SrCuBi in P63/mmc by DFT-r2SCAN -> shear modulus G 32 GPa, Young's modulus (Y) 78 GPa
kotoite-type Mg3(BO3)2 by DD-r2SCANH -> DD-r2SCANH minimum direct gap minus fundamental gap 0.36 eV
RbRh2As2 in I4/mmm by DFT-r2SCAN -> density 6.48 g/cm³, decomposition energy ΔEd (compound minus competing phases) -131 meV/atom, cohesive energy of the solid 4.18 eV/atom, total density of states (TDOS) at EF 0.30 per eV per atom
BiScTe3 in R3m by HSE06+D3 -> V/N 29.9 A^3/atom
Ti4VBi2 in I4/mcm by DFT-r2SCAN -> V/N 20.5 A^3/atom
Li3MgAu2 in P-3m1, (11-20)-oriented surface by DFT-r2SCAN -> surface formation energy 0.75 J/m^2
ZnGeAsP in I212121, temperature: 300, mass of: P, mass: 9.0 by Boltzmann equation in r2SCAN, with P's mass set to 9 -> κl,avg (300 K, BTE, r2SCAN, mass of one element modified) 22.48 W/m-K, maximum directional κL at 300 K from the r2SCAN phonon Boltzmann transport equation with one element's mass modified 23.38 W/m-K, κ_lat along the lowest-conductivity axis (T = 300 K, BTE, r²SCAN, mass of one atomic species changed) 21.81 W/m-K, ratio of maximum to minimum directional lattice thermal conductivity at 300 K from the Boltzmann transport equation with r2SCAN and an altered atomic mass for one element 1.07, mean phonon thermal conductivity of the isotopically pure crystal at 300 K from the Boltzmann transport equation in r2SCAN, with the mass of one element altered 23.72 W/m-K, mean phonon Γ/ω at 300 K (r2SCAN BTE, atomic mass of one species altered) 0.50 %
NbICl3 in Immm by r2SCAN+rVV10 -> density 3.82 g/cm³, decomposition energy ΔEd (compound minus competing phases) 14 meV/atom, cohesive energy of the solid 3.76 eV/atom
Cd3Se2S in Cc by AMSET without the carriers' screening of phonons (r2SCAN's bands fitted to HSE06's, with spin-orbit coupling) -> electron mobility at 600 K (AMSET) 127 cm²/(V s), peak n-type thermoelectric power factor S²σ at 600 K from AMSET 3.6 μW/(cm K²), AMSET thermopower at n = 10¹⁹ cm⁻³ and T = 600 K -151 μV/K, zT_max (n-type, 600 K, assumed κ_lat) 0.18, electron drift mobility along the second-best axis at T = 600 K from AMSET 126 cm²/(V s), polar optical phonon scattering rate of electrons in the pure crystal at 600 K 91.5 per ps
orthorhombic SrZrO3 in Pnma by r2SCANh -> V/N 13.8 A^3/atom [observed: volume 13.79 Å³/atom (diffraction)]
W5Mo7 in P2/m by DFT-r2SCAN -> phonon-limited resistivity at 300 K along the most conductive direction (r2SCAN) 5.74 μΩ cm
D03-ordered Fe3Al, (110)-oriented surface by DFT-r2SCAN -> surface formation energy 2.10 J/m^2
CaAg10Zn2 in Fmmm, (131) surface by DFT-r2SCAN -> surface formation energy 0.99 J/m^2
Rb2SiS3 in C2/m by DFT-r2SCAN -> a-axis lattice thermal conductivity at 300 K (r2SCAN, phonon BTE) 0.60 W/m-K, b-axis lattice thermal conductivity at 300 K from the Boltzmann transport equation with r2SCAN 0.74 W/m-K, c-axis lattice thermal conductivity at 300 K from the Boltzmann transport equation with r2SCAN 0.53 W/m-K, r2SCAN BTE mean free path Λ50 at 50% thermal conductivity accumulation at 300 K 7.6 nm, r2SCAN-BTE orientationally averaged lattice thermal conductivity at 300 K in the isotopically pure limit 0.64 W/m-K, 4ph scattering rate Γ_4ph normalised by the total rate for heat-carrying modes at 300 K (BTE with r2SCAN force constants) 25.2 %
scheelite SrWO4 in I41/a by Boltzmann equation in r2SCAN+U -> proportion of κ_lat due to intermode phonon tunnelling at 300 K (Boltzmann transport, r²SCAN+U) 8.26 %, ratio of maximum to minimum directional lattice thermal conductivity at 300 K from the Boltzmann transport equation with r2SCAN+U 1.05, κ_lat along the lowest-conductivity axis (T = 300 K, BTE, r²SCAN+U) 3.00 W/m-K, mean fractional linewidth ⟨Γ/ω⟩ at T = 300 K from the r2SCAN+U phonon Boltzmann equation 2.25 %, directionally averaged κL at 300 K (BTE, r2SCAN+U) 3.09 W/m-K [observed: thermal conductivity 3 W/(m K) (single crystal, 298 K)]
CsAu2Sn2 in I4/mmm, (001)-oriented surface by DFT-r2SCAN -> surface formation energy 0.12 J/m^2